formula & space group & system & theory & remark & calculated electronic band gap [eV] & experimental value \\
\hline
Tl$_{2}$SnPbTe$_{3}$ & Cm, monoclinic & - & PBEsol & - & 0.34 & - \\
Sc$_{2}$GaAlN$_{4}$ & P2/m, monoclinic & -1% strain applied along the [100] axis & evGW@r2SCAN & - & 2.67 & - \\
ScAlN$_{2}$ & P3m1, trigonal & -2.25% strain applied along the [11$\bar{2}$0] axis & DD-PBE0 & - & 4.41 & - \\
hexagonal PtSn & - & biaxially strained by -0.75% in the (0001) plane & HSE06 & - & 0.00 & unstrained PtSn (B8_1, P63/mmc): band gap = 0 eV (a metal, no gap) \\
KInSi2O6 & C2/c & - & DD-r2SCANH & - & 7.58 & - \\
KAgZn$_{3}$O$_{4}$ & Cm, monoclinic & - & HSE06 & - & 1.74 & - \\
GaAlPSb & Pmc2$_{1}$, orthorhombic & - & HSE06 & - & 0.93 & - \\
MgZnSe2 & R3m & at 1.5 GPa & LDA & - & 1.52 & - \\
Ge$_{5}$SSe$_{3}$Te & R3m, rhombohedral & under an applied pressure of 6 GPa & HSE06 & - & 0.35 & - \\
Hf$_{3}$PtZn$_{2}$ & P$\bar{3}$m1, trigonal & - & HSE06 & - & 0.00 & - \\
ScSbNi$_{2}$O$_{6}$ & R3, rhombohedral & biaxially strained by -1% in the (11$\bar{2}$0) plane & evGW0@r2SCAN & not the ground state; doubtful: the step to a band edge, which was taken from another method's bands, may not hold here & 4.36 & - \\
MgSnN2 & I-42d & -1% uniaxial strain along [100] & HSE06 & - & 2.17 & unstrained MgSnN2 (alloy, Fm-3m): band gap = 2.3 eV \\
Pb$_{3}$GeSe$_{4}$ & R$\bar{3}$m, rhombohedral & in the Pb$_{3}$SnSe$_{4}$ lattice & HSE06 & - & 0.61 & - \\
NiB$_{2}$ & Pmmn, orthorhombic & - & HSE06 & - & 0.00 & - \\
Cs$_{4}$LiI$_{5}$ & R$\bar{3}$m, rhombohedral & - & r2SCAN+SOC & - & 3.93 & - \\
Ba$_{2}$GdSbO$_{6}$ & Fm$\bar{3}$m, cubic & - & r2SCAN & - & 4.57 & band gap = 4.46 eV (UV-Vis reflectance) \\
HfTa2Pt2S10 & C2/m & - & HSE06+D3(BJ) & - & 0.00 & - \\
CdAlNO & Pmc2$_{1}$, orthorhombic & in the ZnAlNO lattice & HSE06 & - & 2.51 & - \\
AuSbO$_{4}$ & I$\bar{4}$, tetragonal & - & HSE06 & - & 3.38 & - \\
Hf6ScInN2 & Amm2 & - & r2SCAN+SOC & - & 0.00 & - \\
half-Heusler YNiBi & F$\bar{4}$3m, cubic & under an applied pressure of 4 GPa & HSE06 & doubtful: the run may have ended in a false, metastable or unconverged electronic or spin state & 0.30 & - \\
NiAsS$_{4}$ & C2/m, monoclinic & - & HSE06 & - & 0.00 & - \\
TiO2 & Fd-3m & - & HSE06 & - & 4.94 & TiO2 (phase not stated): band gap = 3.2 eV (bulk) \\
TiTaNi & Fmmm, orthorhombic & - & AM05 & - & 0.00 & - \\